Calculated properties

At the AM05 level, monoclinic RbBiCl3F (Cm) shows a volume of 30.9 Å³ per atom.

At the r2SCAN meta-GGA level, Cs5Rb3Te4 (Pm) shows a volume of 50.9 Å³ per atom.

At the GGA-PBEsol level, monoclinic Sr2PdPtH8 (C2/m) shows a volume of 11.8 Å³ per atom.

According to PBE0, LiSb3O4Cl2 (Amm2) has a volume of 16.5 Å³ per atom.

According to GGA-PBEsol, orthorhombic GaAl2Bi3 (Imm2) has a volume of 31.9 Å³ per atom.

According to DFT-LDA, monoclinic InGaP2O8 (C2) has a volume of 13.6 Å³ per atom.

According to GGA-PBEsol, tetragonal Zr4AgCu (I422) has a volume of 19.5 Å³ per atom.

According to BEEF-vdW, Zr3Rh6Fe2Co (C2/m) (remark: not the ground state; doubtful) has a volume of 15.4 Å³ per atom.

According to GGA-PBEsol, cubic Pt4AlGa3Ge4 (P-43m) has a volume of 17.5 Å³ per atom.

According to vdW-DF2, monoclinic ordered Ta0.5Nb0.5Pt (C2/m) has a volume of 17.7 Å³ per atom.

According to r2SCAN meta-GGA, monoclinic LiO2 (P21/c) has a volume of 9.6 Å³ per atom. In experiments on LiO2 (Fm-3m), the volume is 8.59 Å³/atom (diffraction).

At the DFT-LDA level, orthorhombic CGe2Si5 (Pmm2) shows a volume of 17.6 Å³ per atom.

According to GGA-PBEsol, Sr2Bi3 (C2/m) has a volume of 34.4 Å³ per atom. Experimentally, Sr2Bi3 (Pnna) has a volume of 35.03 Å³/atom (diffraction).

According to PET-OMat-S (machine-learned potential), orthorhombic Nb5Pd (Cmmm) has a volume of 17.8 Å³ per atom.

At the PET-OMat-S+D3(BJ) (machine-learned potential) level, orthorhombic YAl2N3 (Imm2) shows a volume of 12.5 Å³ per atom.

According to GGA-PBEsol, trigonal Cd3Sn3S4Se2 (P3m1) has a volume of 22.5 Å³ per atom.

At the DFT-LDA level, tetragonal Nb3RuMo4 (P4/mmm) shows a volume of 15.6 Å³ per atom.

According to r2SCAN meta-GGA, trigonal TiNb2Ir9 (P-3m1) has a volume of 14.7 Å³ per atom.

At the HSE06 hybrid DFT level, monoclinic Li2SiSe3 (Cc) shows a volume of 22.9 Å³ per atom.

According to vdW-DF-cx, tetragonal Sr2Ir2AlSi (P4mm) (under biaxial strain of -1.5% in the (001) plane) has a volume of 22.4 Å³ per atom.

At the SG4 level, orthorhombic NiAl3 (Pmmm) shows a volume of 13.9 Å³ per atom.

According to SG4, tetragonal K2HgSnSe4 (I-42m) (under biaxial strain of -1.5% in the (001) plane) has a volume of 27.2 Å³ per atom. In experiments on unstrained K2HgSnSe4 (I-42m), the volume is 28.27 Å³/atom (diffraction).

At the GGA-PBEsol level, monoclinic YSeO3F (P21/m) (uniaxial strain ε = +1.5% along [100]) shows a volume of 16.6 Å³ per atom.

According to HSEsol, tetragonal Sr4BiTe2Br (I4/mmm) has a volume of 36.1 Å³ per atom.